Compound & Space group & System & measured & Method & Remark & Result \\
\hline
MgCaBa & I4mm & (110) biaxial strain, ε$_∥$ = +2%, ε$_⊥$ = 0 & - & PET-OMat-S (machine-learned potential) & - & energy relative to the unstrained cell 3.571 meV/atom; mean in-plane stress, positive in tension 0.674 GPa \\
PbCd$_5$SSe$_5$ & R3 & - & - & r²SCAN & - & lowest optical phonon at the zone centre (negative if imaginary) 27.49 cm⁻¹ \\
Zn$_4$Mg$_2$SSe$_2$Te$_3$ & Pm & - & - & r²SCAN & - & density 4.639 g/cm³; mean distance to the nearest neighbour 2.496 Å; lattice constant a 7.306 Å; lattice constant b 4.202 Å; lattice constant c 10.29 Å; β of the conventional cell 90.02 ° \\
SnIn$_2$Rh$_2$ & P-3m1 & biaxially strained by +1.5% in the (0001) plane & - & HSEsol & without LO-TO splitting & top optical phonon 207 cm-1 \\
AuAg$_3$CsRbP$_2$ & Cm & - & - & GGA-PBEsol & - & volume 31.3 Å³/atom \\
B2NP & P-4m2 & at 4 GPa & - & r²SCAN-L & - & volume 8.5 Å³/atom \\
Sn$_2$ZrS$_4$Se$_2$ & P3m1 & under uniaxial strain of -1.5% in the [11-20] direction & - & r²SCAN+D3(BJ) & - & mean transverse strain 0.356 % \\
RbKCl2 & R-3m & - & - & HSE12s & - & calculated band gap 6.39 eV \\
ZrVS$_3$Se & Cm & - & - & r²SCAN+D3(BJ) & without LO-TO splitting & top optical phonon 352 cm-1 \\
GaNbO4 & F-43m & - & GaNbO4 (C2): volume 12.59 Å³/atom (diffraction) & BEEF-vdW & - & volume 25.7 Å³/atom \\
Ca$_2$RbCsAs$_2$ & P4mm & - & - & RS-DDH & - & calculated band gap 2.15 eV \\
AlIrRuHf & F-43m & under uniaxial strain of +2% in the [111] direction, other dimensions fixed & - & HSEsol & - & calculated smallest direct gap 0.566 eV; energy relative to the unstrained cell 7.630 meV/atom; uniaxial stress, positive in tension 8.291 GPa \\
AuScGe & F-43m & under uniaxial strain of -0.8% in the [111] direction & unstrained AuScGe (P63mc): volume 18.34 Å³/atom (diffraction) & r²SCAN & - & volume 20.2 Å³/atom \\
AgNaY$_2$Sr$_2$Se$_6$ & Amm2 & - & - & r²SCAN & - & energy of formation -1.84 eV/atom \\
Ag$_2$La$_2$O$_5$ & C2/m & - & - & SevenNet-l3i5 (machine-learned potential) & - & shear modulus (Hill average) 31.82 GPa; Young's modulus (Hill average) 85.47 GPa; Poisson's ratio (Hill average) 0.343; longitudinal speed of sound in a polycrystal 4.448 km/s; transverse speed of sound in a polycrystal 2.174 km/s; elastic Debye temperature 290.2 K \\
LaTaO$_4$ (lanthanum tantalate) & C2/m & - & - & r²SCAN & - & mean distance from the La site to its 6 nearest neighbours 2.428 Å \\
MgFrI$_3$ & P6$_3$/mmc & - & - & GGA-PBEsol & - & volume 40.3 Å³/atom \\
SnGe$_2$Se$_6$ & C2/m & - & - & DFT-LDA & - & density of states within about 0.2 eV of the Fermi level 0.415 states/eV per atom \\
wurtz-stannite Ag$_2$ZnSiS$_4$ & - & - & Ag2ZnSiS4 (monoclinic, Pc): band gap 3.28 eV (direct) & B3LYP & - & calculated smallest direct gap 2.872 eV \\
In$_3$NaP$_2$Te$_2$ & P-4m2 & - & - & DFT-LDA & - & lowest optical phonon at the zone centre (negative if imaginary) 13.06 cm⁻¹ \\
Sn3PbTe4 & Pm-3m & - & - & DFT-LDA & - & volume 30.7 Å³/atom \\
LiNa$_3$K$_4$S$_2$Se$_2$ & Fmm2 & - & - & r²SCAN+SOC & - & hole mass (harmonic mean over directions) 1.450 m_e; energy of mixing from K2Li2SSe and K2Na2SSe in the P4mm structure 11.72 meV/atom \\
PbSnSeTe & P6$_3$mc & - & - & r²SCAN+rVV10+SOC & - & calculated smallest direct gap 0.773 eV \\
HgCd$_4$SSe$_4$ & R3m & biaxially strained by +0.8% in the (0001) plane & - & PET-MAD-S 1.6 (machine-learned potential) & - & lowest optical phonon at the zone centre (negative if imaginary) 20.22 cm⁻¹ \\
Cu$_4$K$_4$Se$_3$S & Imm2 & - & - & r²SCAN & - & mean electron mass 0.14 m_e \\
GeCdSn2SbAs3 & Cm & - & - & HSE & - & calculated band gap 0.00 eV \\
Ta$_2$As & P-62m & - & - & r²SCAN & - & density of states within about 0.2 eV of the Fermi level 0.462 states/eV per atom \\
Ti$_3$WC$_4$ & Pmm2 & - & - & GGA-PBEsol & - & lowest optical phonon at the zone centre (negative if imaginary) -51.39 cm⁻¹ \\
Mg3ZrIr4 & Im-3m & - & - & DFT-LDA & - & calculated band gap 0.00 eV \\
BeZn2CdSeTe3 & Pm & at 8 GPa & - & r²SCAN & without LO-TO splitting & top optical phonon 529 cm-1 \\
zinc-blende boron nitride & - & - & bulk modulus 369 GPa (cubic) & PET-OMAD-S (machine-learned potential) & - & bulk modulus 364 GPa \\
Na$_2$CaSnSTe$_3$ & Cm & - & - & PET-OMat-S (machine-learned potential) & - & bulk modulus 21 GPa \\